Calculated properties

Ta4SiSe8 [F-43m, No. 216], As_Si center, 1 in 4 by HSE06 hybrid DFT => substitution energy E_sub 0.0 eV
tetragonal calcium chloride by vdW-DF => V/N 30 Å^3/atom; vs experiment: CaCl2 (Pnnm): volume 28.09 Å³/atom (diffraction)